Computed values

- BaLaCuS2Se in Cmcm: PBEsol volume per atom 25.6 Å^3/atom
- bct indium metal: HSE06 volume per atom 26.6 Å^3/atom; vs experimental value: volume 26.02 Å³/atom (diffraction)
- Sc2S2Se in Immm, +2% axial strain in the [001] direction: LDA volume per atom 21.6 Å^3/atom
- MoGa in Cmcm: PBEsol volume per atom 14.8 Å^3/atom
- tellurium (Te) in R-3: PBEsol (remark: doubtful: two programs disagree under PBEsol) volume per atom 32.9 Å^3/atom; vs experimental value: Te (P3121): volume 33.94 Å³/atom (diffraction)
- ordered Mg0.5Zn0.5O in P4/nmm, at 8 GPa: rMS-RPBEl volume per atom 9.4 Å^3/atom
- CaPdF6 in Fm-3m: r2SCAN+SOC volume per atom 17.8 Å^3/atom; vs experimental value: CaPdF6 (R-3): volume 14.18 Å³/atom (diffraction)
- CoGaGe in P4/nmm: PET-OMat-S (machine-learned potential) volume per atom 14.6 Å^3/atom
- Ti2Al3Ag3 in Pm: r2SCAN (remark: doubtful: the cells may differ in a second way, such as a distortion that only some of them made, so their differences needn't come from the stated change) volume per atom 16.4 Å^3/atom
- MgAg2Cu in I4/mmm, -2.4% biaxial strain in the (110) plane: PBEsol volume per atom 15.3 Å^3/atom
- tetragonal yttrium disilicide, -1.5% axial strain in the [100] direction: HISS volume per atom 18.8 Å^3/atom; vs experimental value: unstrained YSi2 (P6/mmm): volume 17.53 Å³/atom (diffraction)
- Ti3Ge4Si2 in C222: AM05 volume per atom 14.8 Å^3/atom
- Ir3In in Pm-3m: sX-LDA volume per atom 14.7 Å^3/atom
- Sr2SiF8 in C2/m, +1% axial strain in the [001] direction: r2SCAN volume per atom 14.2 Å^3/atom
- Pb4SnSe3Te2 in R3m: GFN1-xTB (tight binding) volume per atom 26.7 Å^3/atom
- Al4GaN3O3 in Pmm2: PBEsol volume per atom 11.6 Å^3/atom
- GST-124 (GeSb2Te4) in R3m, (0001) biaxial strain, ε = -1%: rVV10 volume per atom 32.9 Å^3/atom
- TiCo4Ge3 in I4/mmm: SOGGA volume per atom 11.8 Å^3/atom
- Al4P2AsSb in P-4m2: PBEsol volume per atom 23.0 Å^3/atom
- Mg2C in Fm-3m: r2SCAN volume per atom 13.3 Å^3/atom
- Ba3Hf2O7 in I4/mmm, (100) biaxial strain, ε = +1.5%: r2SCAN volume per atom 16.2 Å^3/atom
- BaRh3Sn2 in P6/mmm: SOGGA volume per atom 20.3 Å^3/atom
- AgIn3As2Se2 in P-4m2: r2SCAN volume per atom 28.3 Å^3/atom
- Cu2ZnGeTe4 in I-4, +1% biaxial strain in the (110) plane: BEEF-vdW volume per atom 29.2 Å^3/atom